monoclinic MoGaCuO5 (P21/c) by r²SCAN → volume per atom 11.7 Å3/atom
ScNb3Mn4Be4 (P-4m2) by r²SCAN → volume per atom 13.1 Å3/atom
orthorhombic chromium trioxide (Ama2) by r²SCAN → volume per atom 14.7 Å3/atom [expt.: volume 14.71 Å³/atom (diffraction)]
rhombohedral Ga4PtMn (R-3m) by r²SCAN → volume per atom 17.3 Å3/atom
monoclinic TiCuO2 (C2/m) by r²SCAN+U → volume per atom 11.7 Å3/atom
Mg4VO5 (R-3m) by r²SCAN → volume per atom 9.4 Å3/atom
rhombohedral Bi2SrSe4 (R-3m), treated as non-magnetic by r²SCAN → volume per atom 30.5 Å3/atom
monoclinic BiNi2Mn (P21/m) by r²SCAN+rVV10 → volume per atom 16.3 Å3/atom
hexagonal Au2Cu3Ti (P-62m) by r²SCAN → volume per atom 14.4 Å3/atom
CoSbO3 (P-3) by r²SCAN+U+rVV10 → volume per atom 13.0 Å3/atom
orthorhombic VSnMnO6 (Pbcn) by r²SCAN+U+rVV10 → volume per atom 10.2 Å3/atom
orthorhombic RhSc3B2 (Pmmm) by r²SCAN → volume per atom 14.7 Å3/atom
Sr2SbF (Cmce) by r²SCAN → volume per atom 30.3 Å3/atom
tetragonal Al2CoMn5Ta4 (P-4m2) by r²SCAN → volume per atom 13.6 Å3/atom
orthorhombic ZnCuRhLa (Pmma) by r²SCAN+rVV10 → volume per atom 17.8 Å3/atom
tetragonal FeNiSr2N2 (P42/mnm) by r²SCAN → volume per atom 17.1 Å3/atom